DFT results

When V3Si (Pm-3n) is measured, the volume is 13.15 Å³/atom (diffraction). According to r²SCAN+SOC, V3Si [P4/mmm] has an average volume per atom of 13.0 Å3/atom.
At the r²SCAN+SOC level, hexagonal Pt5In [P-62m] (+1.6% biaxial strain in the (0001) plane) shows an average volume per atom of 16.2 Å3/atom.
According to r²SCAN50, trigonal InGa5As3Sb3 [P3m1] (+0.8% biaxial strain in the (0001) plane) has an average volume per atom of 26.2 Å3/atom.
Experimentally, unstrained AgAlTe2 (I-42d) has a volume of 29.31 Å³/atom (diffraction). According to SCAN+rVV10, orthorhombic AgAlTe2 [Pmn2_1] (-0.8% biaxial strain in the (100) plane) has an average volume per atom of 29.9 Å3/atom.
At the MACE-MPA-0 (machine-learned potential) level, monoclinic ordered Bi2AsSe1.5S0.5 [Cm] shows an average volume per atom of 28.5 Å3/atom.
At the MACE-MPA-0 (machine-learned potential) level, cubic VRuCuZn [F-43m] shows an average volume per atom of 13.3 Å3/atom.
According to r²SCAN-L, rhombohedral Sc2ZnAl3 [R-3m] (+0.75% biaxial strain in the (0001) plane) has an average volume per atom of 17.6 Å3/atom.
At the HISS level, SiGe4C [P3m1] shows an average volume per atom of 18.3 Å3/atom.
According to HSE06, PbZnSe2 [Cm] has an average volume per atom of 29.5 Å3/atom.
According to PBEsol, rhombohedral VInO3 [R-3] has an average volume per atom of 11.3 Å3/atom.
Experiment gives InNbO4 (P2/c) a volume of 11.96 Å³/atom (diffraction). According to PBEsol, cubic InNbO4 [F-43m] has an average volume per atom of 29.3 Å3/atom.
According to r²SCAN+rVV10, rhombohedral Pb3Bi2Se6 [R-3m] has an average volume per atom of 28.9 Å3/atom.
According to r²SCAN+SOC, rhombohedral Ba2CuAl [R3m] has an average volume per atom of 40.0 Å3/atom.
At the PBEsol level, monoclinic Ra2YBiO6 [C2/m] shows an average volume per atom of 16.1 Å3/atom.
As measured, Li2ZrF6 (P-31m) has a volume of 11.09 Å³/atom (diffraction). At the PET-MAD-S 1.6 (machine-learned potential) level, trigonal Li2ZrF6 shows an average volume per atom of 11.0 Å3/atom.
According to vdW-DF-C09, tetragonal La8AgAuAl2 [I4/mmm] has an average volume per atom of 28.4 Å3/atom.
At the HSE12 level, monoclinic K2TeBr3Cl3 [Cm] shows an average volume per atom of 33.6 Å3/atom.
According to PET-OMat-S (machine-learned potential), Pd6Te3Se [R3] has an average volume per atom of 21.3 Å3/atom.
According to r2SCAN, cubic CrTaF6 [Fm-3m] has an average volume per atom of 17.8 Å3/atom.
At the r2SCAN level, orthorhombic ordered Mg0.4Cd0.6S0.4Te0.6 [Imm2] shows an average volume per atom of 30.1 Å3/atom.
At the PET-OMat-S (machine-learned potential) level, tetragonal BaRuAs [P4/nmm] (+1% biaxial strain in the (001) plane) shows an average volume per atom of 30.0 Å3/atom.
At the r²SCAN+rVV10 level, orthorhombic ordered CuIn0.5Ga0.5SeS [Fmm2] shows an average volume per atom of 21.1 Å3/atom.
According to rMS-RPBEl, tetragonal Mg2PdNi [P4/mmm] has an average volume per atom of 15.1 Å3/atom.
According to PBEsol, tetragonal Mn2CoZn [P4mm] (+1.5% biaxial strain in the (100) plane) (remark: doubtful) has an average volume per atom of 11.5 Å3/atom.
According to PBEsol, monoclinic TaAu5 [C2/m] (-1.5% biaxial strain in the (001) plane) has an average volume per atom of 17.0 Å3/atom.
Experimentally, unstrained MgTe (P63mc) has a volume of 32.42 Å³/atom (diffraction). According to PET-OMAD-S+D3(BJ) (machine-learned potential), wurtzite MgTe (-1.5% biaxial strain in the (0001) plane) has an average volume per atom of 31.5 Å3/atom.
At the r2SCAN level, monoclinic AgCdInSe3 [Cm] shows an average volume per atom of 28.4 Å3/atom.
When GeTe (Fm-3m) at ambient pressure is measured, the volume is 27.16 Å³/atom (diffraction). According to mBEEF, α-GeTe [R3m] (at 1 GPa) has an average volume per atom of 25.9 Å3/atom.
At the r2SCAN level, cubic Mg3Sr [Fm-3m] shows an average volume per atom of 28.4 Å3/atom.
According to r2SCAN, orthorhombic TaTiRu10 [Imm2] has an average volume per atom of 14.0 Å3/atom.
According to r2SCAN, orthorhombic ordered LaIn0.5Ga1.5Al2 [Amm2] (-0.8% uniaxial strain along [001]) has an average volume per atom of 21.3 Å3/atom.
According to PET-OMat-S (machine-learned potential), tetragonal MgPt2In [P4/mmm] has an average volume per atom of 17.0 Å3/atom.